Calculated properties

Formula  Space group  Case  Theory  Remark  Result  measured
Cs6Fe9O16  R32  -  r²SCAN+U  -  heat of formation -1.73 eV per atom  -
RbLi3TiS4  P21/m  -  HSEsol  -  calculated electronic band gap 3.49 eV  -
YV6W  I4/mmm  -  r2SCAN  -  calculated electronic band gap 0.00 eV  -
Na3BiO4  P2/c  (021) surface  r2SCAN  -  surface formation energy 0.76 J/m^2  -
Zn3CoTaN4  P-42m  -  r2SCAN  -  heat of formation -0.18 eV per atom  -
HeBa3C6  R-3m  -  r2SCAN  -  total magnetic moment per atom 0.00 μB per atom  -
HoB3O6  R-3  -  HSE06  4f levels left out  calculated E_g (direct) 7.25 eV  -
Al3CrO6  R3  -  r²SCAN+U  -  maximum local moment m_max 2.42 μB; magnetization 0.00 T; min(E_non-FM) − E_FM -1.6 meV per magnetic atom  -
Si3ON3Cl  Pca21  non-spin-polarized  r²SCAN+rVV10  -  heat of formation -1.70 eV per atom  -
VSe2  Pa-3  -  HSE06  -  calculated electronic band gap 1.67 eV  -
S  R-3  -  r²SCAN+D4  -  total magnetic moment per atom 0.00 μB per atom  -
Ga5Ge2  C2/m  -  r2SCAN  -  volume 24.6 Å3/atom  -
RbTiCdAs2  Cccm  -  r2SCAN  -  density 4.72 g/cm3; energy above the convex hull of competing phases 58 meV/atom; E_coh 3.14 eV per atom  -
HfZn  Pm-3m  -  r2SCAN  -  heat of formation -0.23 eV per atom  -
Ba2AgAu6  C2  -  r2SCAN  -  heat of formation -0.56 eV per atom  -
TaCoSi2  P1  -  r2SCAN  -  density 9.58 g/cm3; energy above the convex hull of competing phases 80 meV/atom; E_coh 5.98 eV per atom; N(E_F) 0.39 per eV per atom  -
Pt2ScInTe5  P-1  -  r²SCAN+rVV10  -  heat of formation -0.59 eV per atom  -
Mg3Sc2Te6  Cm  -  r²SCAN+rVV10  -  density 4.51 g/cm3; E_coh 3.76 eV per atom  -
SrMn3O4  Cc  -  r²SCAN+U  -  volume 14.1 Å3/atom  -
SrScBrO6  P312  -  r2SCAN  -  volume 13.7 Å3/atom  -
AuSiNS  P21/c  -  r²SCAN+rVV10  -  density 6.68 g/cm3; energy above the convex hull of competing phases 110 meV/atom; E_coh 4.77 eV per atom  -
pyrochlore Lu2V2O7  -  -  r²SCAN+U fit to orders  -  spin-wave bandwidth from exchange constants fitted to magnetic orderings 59 meV; Curie-Weiss temperature from energy mapping 86 K; T_C^MFA (total-energy mapping) 86 K; spin stiffness D (fit to magnetic orderings) 103 meV Å²  Curie-Weiss temperature 97.4 K (from the high-temperature magnetic susceptibility, on a powder)
SiP2O7  Pa-3  -  r2SCAN  -  volume 11.2 Å3/atom  SiP2O7 (P21/c): volume 10.88 Å³/atom (diffraction)
SrI2Br4  I41/a  -  r²SCAN+rVV10  -  shear elastic modulus 9 GPa; Young's modulus (Y) 24 GPa  -
SnPO3Cl3  P-1  -  r2SCAN  -  heat of formation -1.69 eV per atom  -
Mn2ZnAl  I4/mmm  -  r2SCAN  -  heat of formation -0.18 eV per atom  -
BaZnSb2O5  Pnma  -  r2SCAN  -  total magnetic moment per atom 0.00 μB per atom  -
BiCu3SnS4  P1  -  r²SCAN+rVV10  -  energy above the convex hull of competing phases 38 meV/atom; E_coh 3.76 eV per atom  -
Li2PtCu  Fm-3m  (331) surface  r2SCAN  -  surface formation energy 1.05 J/m^2  -
Mn3FePt2  Cmmm  -  r2SCAN  -  heat of formation -0.48 eV per atom  -
Fe2Al5Ge3  Cmc21  -  r2SCAN  -  maximum local moment m_max 1.52 μB; magnetization 0.00 T; magnitude of the spin polarisation of the Fermi-level density of states 0.00 %; min(E_non-FM) − E_FM -22 meV per magnetic atom  -
LiAl(SeO4)2  P-4  -  AFQMC on cohesion (with the RPA's size correction)  -  E_coh (AFQMC) 4.16 eV per atom; relative correlation contribution to the cohesive energy 50 %  -